{"compound": "Cu1 Pt1 W1", "space_group": "P4/nmm", "system": "+2% biaxial strain in the (110) plane", "method": "WC", "atomic volume [Å^3/atom]": 14.3}
{"compound": "Ba1 Pt1 Si3", "space_group": "I4mm", "measured": "band gap 0 eV (BaNiSn3 type, a metal, no gap)", "method": "HSE12s", "calculated bandgap [eV]": 0.00}
{"compound": "ordered In₀.₄Ga₀.₆As₀.₂P₀.₈", "space_group": "R3m", "method": "PET-OMat-S+D3(BJ) (machine-learned potential)", "c44 [GPa]": 32.10, "Poisson's ratio (Voigt–Reuss–Hill average)": 0.278, "hardness (Vickers, empirical estimate) [GPa]": 5.474, "longitudinal wave speed cL in a polycrystal [km s⁻¹]": 5.042, "shear sound speed (polycrystalline) [km s⁻¹]": 2.797, "Debye temperature from elastic wave velocities [K]": 326.9}
{"compound": "τ-MnAl", "space_group": "P4/mmm", "system": "-0.8% biaxial strain in the (110) plane", "measured": "unstrained MnAl (P4/mmm): a = 2.773, c = 3.608 Å (powder, synchrotron X-ray diffraction); unstrained MnAl (τ (L1_0), P4/mmm): density 5.2 g/cm³", "method": "r2SCAN", "a-axis lattice constant [Å]": 2.712, "c [Å]": 3.623, "calculated density [g/cm³]": 5.105, "mean NN distance [Å]": 2.628, "minimum first-shell coordination distance d_min of Al [Å]": 2.628, "longest Al–neighbour distance in the first coordination sphere [Å]": 2.712}